r²SCAN run on CoNi8 intermetallic (space group I4/mmm) finished: formation energy = -0.01 eV per atom
r²SCAN+rVV10 run on ordered Cd0.5Zn0.5Te (space group I-42d) finished: calculated least direct gap = 1.45 eV
r²SCAN+D4 run on AlZrTe3Cl (space group P-3m1) finished: net magnetic moment = 0.00 μB per atom
r²SCAN run on NaHf5Ti2Si7Te7 (space group C2/m) finished: elongation of the equilibrium shape = 1.03, flatness of the equilibrium shape = 7.75, share of the equilibrium shape on its main form of face = 77 %, mean surface energy of the equilibrium shape = 0.29 J/m², formation energy of a 5 nm particle = -0.669 eV per atom, sphericity of the equilibrium shape = 0.51
r²SCAN run on tantalum molybdenum carbide (TaMoC2) (space group P6_3/mmc) finished: density = 11.69 g/cm³, energy above competing phases = 118 meV/atom, cohesive energy = 7.51 eV/atom, states at Fermi level = 0.46 per eV per atom
r²SCAN+rVV10 run on Cs2NiAl4Si2 (space group Ccce) finished: density = 3.82 g/cm³, energy above competing phases = 105 meV/atom, cohesive energy = 3.62 eV/atom, states at Fermi level = 0.32 per eV per atom
r²SCAN run on scandium nitride (Sc5N7) (space group P4/mmm), (001) facet finished: surface energy = 0.17 J/m²
DD-RSH-CAM with spin-orbit coupling run on LiSrGaN2 (space group P21/c) finished: calculated excess of the least direct gap over the band gap by DD-RSH-CAM = 0.00 eV
r²SCAN run on SrLaAlGeO6 (space group R3) finished: density = 6.40 g/cm³, energy above competing phases = 30 meV/atom, cohesive energy = 6.07 eV/atom
r²SCAN run on thorium gold aluminum silicide (ThAu2AlSi) (space group P4/nmm) finished: formation energy = -0.66 eV per atom
r²SCAN run on YPd2Sn (space group Fm-3m) finished: net magnetic moment = 0.00 μB per atom
r²SCAN run on Na2Ga(SO4)F3 (space group Pbcn) finished: volume = 12.5 Å³ per atom
r²SCAN run on Zr2N2Te (space group Immm) finished: calculated band gap = 0.67 eV
r²SCAN run on Sr4Al6O12Te (space group I-43m) finished: calculated band gap = 3.28 eV
r²SCAN run on Ti2CO (space group Fd-3m) finished: density = 5.14 g/cm³, energy above competing phases = -11 meV/atom, cohesive energy = 6.91 eV/atom, states at Fermi level = 0.34 per eV per atom
r²SCAN+rVV10 run on PtSiS(010) slab (space group Pca2_1) finished: ionization potential = 6.02 eV
r²SCAN run on Nb4CoGa intermetallic (space group P4/nbm) (remark: the magnetic order is undecided) finished: net magnetic moment = 0.17 μB per atom
r²SCAN+rVV10 run on Mn3In2Cl8 (space group C2/m) finished: formation energy = -1.44 eV per atom
GGA-PBEsol run on CaYNi2Ga2 intermetallic (space group P4mm) finished: shear modulus = 32 GPa, Young's modulus = 84 GPa
r²SCAN run on CoGaSn (space group F-43m), (110) surface, no spin finished: surface energy = 1.18 J/m²
the study of adsorption in HSE06 (starting from r²SCAN+rVV10's structures) run on KLaCu2Sb2S6(110) slab (space group Pmn2_1), slab: large finished: adsorption energy of H2O by HSE06 = -0.80 eV
r²SCAN+rVV10 run on Ag2HgSiSe3S (space group Cm) finished: bulk modulus = 46 GPa
r²SCAN run on Ti2NCl2 MXene finished: net magnetic moment = 0.00 μB per atom
r²SCAN+D4 run on ZrTe2 (space group P-3c1) finished: formation energy = -1.04 eV per atom [experiment: ZrTe2 (P-3m1): formation enthalpy = -294.1 kJ/mol (powder, 298.15 K, fluorine combustion calorimetry)]
r²SCAN+D4 run on Hf2N3H2(110) slab (space group C2/m) finished: work function = 2.02 eV
r²SCAN run on Zr2SiSe (space group Cmcm) finished: mean surface energy of the equilibrium shape = 0.48 J/m², share of the equilibrium shape on its main form of face = 70 %, flatness of the equilibrium shape = 4.85, elongation of the equilibrium shape = 1.02, sphericity of the equilibrium shape = 0.61, formation energy of a 5 nm particle = -1.113 eV per atom
r²SCAN+U run on ZnNiSi2O6 (space group C2/c) finished: density = 4.50 g/cm³, energy above competing phases = 40 meV/atom
HSE run on zinc beryllium nitride (ZnBe2N2) (space group P-3m1) finished: complexity factor of the electrons in HSE06 = 4.9, electron mass in HSE06, in the lightest direction = 0.57 mₑ, electron mass in HSE06, in the heaviest direction = 1.12 mₑ, least vertical distance from the electrons' band to the next, near its edge, in HSE06 = 1.64 eV, assured complexity factor of the electrons in HSE06 = 4.9, assured density-of-states mass of the electrons in HSE06 = 1.97 mₑ
r²SCAN+rVV10 run on Pd8GeS (space group P-4) finished: density = 10.64 g/cm³, energy above competing phases = 40 meV/atom, cohesive energy = 4.53 eV/atom, states at Fermi level = 0.50 per eV per atom
r²SCAN run on Nb2Mo3Ni7P11S2 (space group P3m1) finished: net magnetic moment = 0.00 μB per atom
band alignment in G0W0 (on r²SCAN's bands) run on Cs3TaP8 (space group I4/mcm), (101) surface (remark: about 1.0 eV less on a face of like energy) finished: ionisation energy by G0W0 = 5.33 eV, electron affinity by G0W0 at the most stable face = 2.91 eV
r²SCAN run on palladium telluride (Pd20Te7) (space group R-3), (01-12) facet finished: adsorption energy of whole H2S in r2SCAN = -0.87 eV